DFT results

compound	symmetry	observed	theory	result
orthorhombic KHgOCl	Pmma	-	r²SCAN+rVV10	n(Cl 3p) per atom summed over filled states 5.8; normalized first moment of the occupied Cl 3p projected density of states about the VBM -1.14 eV
cubic Rb₂CuRhF₆	Fm3̄m	-	r2SCAN	n(Rb 4p) per atom summed over filled states 6.0; normalized first moment of the occupied Rb 4p projected density of states about the VBM -10.30 eV; n(Cu 3d) per atom summed over filled states 9.6; normalized first moment of the occupied Cu 3d projected density of states about the VBM -0.64 eV; n(Rh 4d) per atom summed over filled states 7.3; normalized first moment of the occupied Rh 4d projected density of states about the VBM -2.41 eV
triclinic C₁₆H₁₈ClNO	P1̄	-	r²SCAN+rVV10 shifted to the HSE06 gap	absorption threshold for vertical transitions at α = 1 μm⁻¹ 3.95 eV; theoretical absorption onset relative to the band gap 0.03 eV; absorption threshold for vertical transitions at α = 10 μm⁻¹ 4.39 eV; α_dir(589 nm) 0.00 per μm; ideal solar conversion efficiency of a 0.5 micron thick PV cell without phonon-assisted absorption 0.0 %
Ca2Mg2In2N	I41/amd	-	r2SCAN	elastic constant C11 120 GPa; elastic constant C12 9.6 GPa; elastic constant C13 38.7 GPa; elastic constant C33 89.1 GPa; elastic constant C44 53.8 GPa; elastic constant C66 30.2 GPa
stoiberite (Cu₅V₂O₁₀)	-	Cu5V2O10 (P21/c): band gap = 2.03 eV (film, spectroscopic ellipsometry)	HSE06	theoretical energy gap 2.93 eV
monoclinic Nb₅Te₈	C2/m	-	r²SCAN+rVV10	Drude plasma frequency 1.61 eV; rms electron group velocity at EF 2.80 ×10⁵ m/s; λ × ρ0 57.3 ×10⁻¹⁶ Ω m²; lowest free-carrier plasma energy 1.23 eV; largest intraband plasma frequency 2.16 eV; resistivity–mean free path product along the best axis 32.9 ×10⁻¹⁶ Ω m²
monoclinic IrPdZn₄	C2/m	-	r2SCAN	Pd-site Vzz -4.75 ×10²¹ V/m²; η of the EFG at Pd 0.60; absolute value of eQV_zz/h at the palladium nucleus 75.9 MHz; maximum palladium nuclear quadrupole resonance (NQR) frequency 21.4 MHz
Ba2Au2SnAs	P-6m2	-	r2SCAN	As-site Vzz -21.2 ×10²¹ V/m²; η of the EFG at As 0.00; absolute value of eQV_zz/h at the arsenic nucleus 160 MHz; maximum arsenic nuclear quadrupole resonance (NQR) frequency 79.8 MHz
monoclinic Cu₂ZrTeSeS	C2/m	-	r2SCAN	E above hull 33 meV/atom; atomisation energy per atom 4.39 eV atom⁻¹; theoretical density 5.52 g cm⁻³; formation energy per atom including spin-orbit coupling -0.846 eV atom⁻¹
orthorhombic K₂AuAs	Cmcm	-	r²SCAN+rVV10	avg. Bader vol. (K) 22.3 Å^3; avg. Bader vol. (Au) 32.5 Å^3; avg. Bader vol. (As) 37.3 Å^3
rhombohedral Hg₄Te₃S	R3m	-	r²SCAN+rVV10	DOS(EF) 0.029 per eV per atom
triclinic La₃CoSi₃	P1̄	-	r2SCAN	net magnetic moment μ 0.00 μB per atom
cubic Ho₃Au₃Sb₄	I4̄3d	-	r2SCAN	average QTAIM charge of Ho 1.72 e; average QTAIM charge of Au -1.19 e; average QTAIM charge of Sb -0.40 e
monoclinic Ba₃Cu₂Sb₄	C2/m	-	r²SCAN+rVV10	optical absorption per unit volume of a small spherical particle in water between 400 and 700 nm 17 μm²/μm³; optical absorption per unit volume of a small spherical particle in water between 700 and 1350 nm 4.4 μm²/μm³
hexagonal Pt₃AgB	P6̄m2	-	r2SCAN	Drude plasma frequency 6.14 eV; rms electron group velocity at EF 8.17 ×10⁵ m/s; λ × ρ0 11.1 ×10⁻¹⁶ Ω m²; lowest free-carrier plasma energy 5.28 eV; largest intraband plasma frequency 7.57 eV; resistivity–mean free path product along the best axis 7.42 ×10⁻¹⁶ Ω m²
trigonal MgIrTlH₆	P312	-	r2SCAN	mean atomic volume 12.6 Å³/atom
cubic VZn₆	Fm3̄m	-	r2SCAN	net magnetic moment μ 0.22 μB per atom
monoclinic NaLiFe₂Si₄O₁₂	C2	-	r²SCAN+U	antiferromagnetic ordering temperature 18 K; T_MFA 26 K; ΘCW -31 K; magnon energy bandwidth 3.0 meV; spin-wave velocity vsw (maximum) 2.0 km s⁻¹; lowest magnon velocity 0.51 km s⁻¹
Au(BF4)F	P4/n	-	r2SCAN	elastic constant C11 -1.3 GPa; elastic constant C12 74.7 GPa; elastic constant C13 4.9 GPa; elastic constant C33 192 GPa; elastic constant C44 3.8 GPa; elastic constant C66 -0.6 GPa
cubic TiFeAl₂	F4̄3m	-	r2SCAN	average QTAIM charge of Ti 1.03 e; average QTAIM charge of Fe -1.57 e; average QTAIM charge of Al 0.27 e
monoclinic CrRh₆Ir₂	C2/m	-	r2SCAN	absolute local spin moment on Cr including SOC 2.45 Bohr magnetons; absolute local spin moment on Rh including SOC 0.08 Bohr magnetons; absolute local spin moment on Ir including SOC 0.16 Bohr magnetons
tetragonal Rb₃Ca₂Br₇	I4/mmm	-	HSE06	theoretical energy gap 5.33 eV
tetragonal Cu₂PdSi	I4̄m2	-	r2SCAN	unscreened Drude ħω_p 7.35 eV; lowest principal unscreened plasma frequency 7.16 eV; energy of the lowest plasmon mode 17.57 eV; plasmonic quality factor −ε1/ε2 at 633 nm 0.49; fraction of incident sunlight absorbed by an opaque specimen 31 %; fraction of daylight transmitted by a 10-nm-thick film 37 %
NH4WCl6	C2/c	-	r²SCAN+U+rVV10	conduction-band effective mass along a 1.8 m_0; electron effective mass me* along the b direction 5.5 m_0